Computed values

intermetallic CoNi4Ru2Al4 (P3m1, trigonal); r2SCAN meta-GGA (remark: doubtful: it includes the strain energy of another functional's geometry); energy of formation -0.31 eV per atom
intermetallic IrAgCu2Ga4 (P3m1, trigonal); DFT-LDA (remark: doubtful: it includes the strain energy of another functional's geometry); energy of formation -0.15 eV per atom
VW3Se5Te3 (P3m1, trigonal); r2SCAN+rVV10; energy of formation -0.28 eV per atom
tantalum niobium molybdenum sulfide TaNb2MoS8 (P-6m2, hexagonal); rev-vdW-DF2; energy of formation -1.15 eV per atom
Nb5CN4 (R-3m); MACE-MPA-0 (machine-learned potential); energy of formation -0.85 eV per atom
intermetallic MnCdAl2 (I4/mmm, tetragonal); DFT-LDA; energy of formation 0.03 eV per atom
intermetallic TiNbCo5Ni (Pmm2, orthorhombic); PET-OMat-S (machine-learned potential); energy of formation -0.24 eV per atom
InAlSe2 (P4/mmm); DFT (PBEsol); energy of formation -0.40 eV per atom
barium iridium platinum sulfide Ba2IrPtS6 (Fm-3m, cubic); MACE-MPA-0 (machine-learned potential); energy of formation -0.69 eV per atom
intermetallic CoPtRu2Al4 (P4mm, tetragonal); HSE06 hybrid DFT (remark: doubtful: it includes the strain energy of another functional's geometry); energy of formation -0.85 eV per atom
ilmenite LiNbO3; r2SCAN meta-GGA; energy of formation -2.83 eV per atom [experimental value: LiNbO3 (R3c): formation enthalpy -1338 kJ/mol]
intermetallic Ru2RhNi2Co5 (R-3m, rhombohedral); r2SCAN-L (remark: doubtful: it includes the strain energy of another functional's geometry); energy of formation 0.19 eV per atom
Li3PO4 (P-43m, cubic); PBEsol+D3(BJ); energy of formation -2.42 eV per atom [experimental value: Li3PO4 (Pmn21): formation enthalpy -2096 kJ/mol (powder, 298.15 K, evaluated thermochemical data)]
Zr3PtNiCuAl3 (P-6); MACE-MPA-0 (machine-learned potential); energy of formation -0.73 eV per atom
AlGa3Sn4Te4 (Pm); BEEF-vdW (remark: doubtful: it includes the strain energy of another functional's geometry); energy of formation -0.16 eV per atom
intermetallic W2Mo3Ni (Pmmm, orthorhombic); PET-OMat-S (machine-learned potential); energy of formation 0.30 eV per atom
Ag5F4I (I4/m, tetragonal); HSE06 hybrid DFT (remark: doubtful: it includes the strain energy of another functional's geometry); energy of formation -0.95 eV per atom
C4H11NO2S (Pmn2_1, orthorhombic); r2SCAN+D3(BJ); energy of formation -0.41 eV per atom
CuBa2Fe2N3 (C2/c); HSE06 hybrid DFT; energy of formation -0.55 eV per atom
BaSCl (C2/m, monoclinic); DFT (PBEsol); energy of formation -1.97 eV per atom
USbS (I4/mmm); r2SCAN meta-GGA (remark: doubtful: it includes the strain energy of another functional's geometry); energy of formation -1.15 eV per atom
Y2ScIrIn3Sn2 (Amm2, orthorhombic); MS-PBEl (remark: doubtful: it includes the strain energy of another functional's geometry); energy of formation -0.67 eV per atom
intermetallic ScTa6Nb2 (P-3m1, trigonal); HSE06 hybrid DFT (remark: doubtful: it includes the strain energy of another functional's geometry); energy of formation 0.07 eV per atom
CuAgSb2S4 (Pmn2_1, orthorhombic); optB88-vdW (remark: doubtful: it includes the strain energy of another functional's geometry); energy of formation -0.34 eV per atom
Cu2Co2TeO6 (C2/m, monoclinic); SOGGA (remark: doubtful: it includes the strain energy of another functional's geometry); energy of formation -0.64 eV per atom
Pb2Cd2SnSe5 (R3m); PET-MAD-S 1.6 (machine-learned potential); energy of formation -0.61 eV per atom
intermetallic ScCu2Zn (P4/mmm, tetragonal); SCAN (remark: doubtful: it includes the strain energy of another functional's geometry); energy of formation -0.21 eV per atom
Sb4SSe3Te2 (R3m, rhombohedral); rev-vdW-DF2; energy of formation -0.22 eV per atom
In4AlPAs4 (Imm2); PET-OMAD-S (machine-learned potential); energy of formation -0.24 eV per atom
intermetallic MnAu4Mg3 (I4/mmm, tetragonal); BEEF-vdW; energy of formation -0.45 eV per atom
intermetallic Ti4FeCo3 (I4/mmm, tetragonal), I4/mmm order with 50% unlike pairs; DFT (PBEsol); energy of formation -0.43 eV per atom
intermetallic LaNi4Al (Cmmm, orthorhombic); r2SCAN meta-GGA; energy of formation -0.44 eV per atom [experimental value: LaNi4Al (P6/mmm): formation enthalpy -246.8 kJ/mol (298 K)]